ZrPtGe [F-43m], at 6 GPa by LDA -> calculated band gap Eg 1.32 eV
calcite-type VBO3, NSP calculation by optB86b-vdW -> calculated band gap Eg 0.00 eV
rhombohedral Ta3MoO6 [R3, #146], +1% [0001] uniaxial strain, lateral dimensions fixed by GGA-PBEsol -> calculated band gap Eg 0.00 eV
RuNiPt2 [P4/mmm] by r²SCAN -> calculated band gap Eg 0.00 eV
3R-WS2 [R3m] by GFN1-xTB (tight binding) -> calculated band gap Eg 1.83 eV [lab value: optical gap = 2.07 eV (3R)]
orthorhombic MgGeP2 [Pna2_1, #33] by HSE06@PBE -> calculated band gap Eg 2.10 eV [lab value: MgGeP2 (sphalerite, F-43m): band gap = 2.0 eV]
tetragonal TaN [I4_1md, #109], +2% (001) biaxial strain by GW (G0W0 from PBE) -> calculated band gap Eg 0.92 eV [lab value: unstrained TaN (ε, hexagonal B35): band gap = 0 eV (a metal, no gap)]
monoclinic Si11C [Cm, #8], under +4.5% shear between [010] and [001] by GGA-PBEsol -> calculated band gap Eg 0.00 eV
triclinic CdZnNbVO7 [P1, #1], -2% (001) biaxial strain by r2SCAN+rVV10 -> calculated band gap Eg 3.28 eV
IrAgCdSn [P21], +1.6% biaxial strain in the (100) plane by revPBE -> calculated band gap Eg 0.00 eV
monoclinic ordered Sn1.5Ge1.5N4 [Pm, #6], -2.25% biaxial strain in (001), no Poisson relaxation by GGA-PBEsol -> calculated band gap Eg 0.77 eV
tetragonal ordered AlP0.25Sb0.75 [P-4m2, #115], under +3% shear between [001] and [110] by HSE06@PBE -> calculated band gap Eg 1.33 eV
PtPdSe2S2, sheet, +0.5% uniaxial strain along a shortest lattice vector by HSE06@PBE -> calculated band gap Eg 2.13 eV
cubic perovskite PbHfO3, at p = 2 GPa by HSE06@PBE -> calculated band gap Eg 3.52 eV [lab value: PbHfO3 (perovskite, Pbam) at ambient pressure: band gap = 3.4 eV (optical measurement)]
monoclinic ordered Hf0.5Zr0.5Se2 [C2/m, #12], +1.5% (100) biaxial strain by HSE06@PBE (remark: doubtful: the step to a band edge, which was taken from another method's bands, may not hold here) -> calculated band gap Eg 0.98 eV
NbP [I41md] by PBEsol0 -> calculated band gap Eg 0.00 eV [lab value: band gap = 0 eV (a metal, no gap)]
tetragonal Ca2ScNbO6 [P4/mmm, #123] by GGA-PBEsol -> calculated band gap Eg 1.42 eV
Cs2TeI6 [Fm-3m] by HSE -> calculated band gap Eg 2.09 eV [lab value: optical gap = 1.59 eV (approximate, UV-visible diffuse reflectance)]
SnCdSe2, 2D form by SCAN -> calculated band gap Eg 1.68 eV
orthorhombic ordered Hf0.25Zr0.25Ti0.5O2 [Imm2, #44], +1.6% (001) biaxial strain by r2SCANh -> calculated band gap Eg 3.65 eV
Ruddlesden-Popper Ba2ZrO4 by optB88-vdW -> calculated band gap Eg 3.14 eV
rhombohedral AlCu [R-3m, #166], +1.5% [0001] uniaxial strain, lateral dimensions fixed by TPSS -> calculated band gap Eg 0.00 eV [lab value: unstrained AlCu (C2/m): band gap = 0 eV (metallic, no gap)]
trigonal Ni3Ag2Cu3Al4 [P3m1, #156], in the Ni3Ag2Cu3In4 lattice by vdW-DF-C09 -> calculated band gap Eg 0.00 eV
In3GaSe3S, sheet, -2.4% biaxial strain in its plane by HSE06@PBE -> calculated band gap Eg 2.64 eV